First-principles data

- As4 Cd1 Mg1 Si2 (I-4), -1.2% uniaxial strain along [110]: HSE06 theoretical smallest direct gap 1.947 eV
- Hf1 O4 Sn1 (P2_1/m): HSE06 theoretical smallest direct gap 4.745 eV
- Cs2 F5 O1 V1 (I4mm): HLE17 (remark: doubtful) hole mass (harmonic mean over directions) 8.174 m_e
- orthorhombic CuGeO3, -0.5% biaxial strain in the (001) plane: HSE03 (remark: not the ground state) theoretical band gap 3.10 eV [observed: unstrained CuGeO3 (Pmma): optical gap 3.5 eV (roughly, at an unstated temperature, from the absorption edge)]
- C1 Nb1 Ru1 Zr1 (P6_3mc): HSE06 theoretical band gap 0.00 eV
- TiAuZn2 (P4/mmm): LDA formation energy -0.26 eV/atom
- Br3 I1 Pt2 (P1), -3% biaxial strain in the (001) plane, other dimensions held: GGA-PBEsol (remark: doubtful) mean electronic relative permittivity 10.32, long-wavelength refractive index (mean over directions) 3.212
- Nb1 Ni1 Rh1 (I4mm), on the lattice of NbRhAu: r²SCAN resistivity times mean free path, ρλ (in the basal plane) 12.74 10⁻¹⁶ Ω m², resistivity times mean free path, ρλ (along c) 24.14 10⁻¹⁶ Ω m²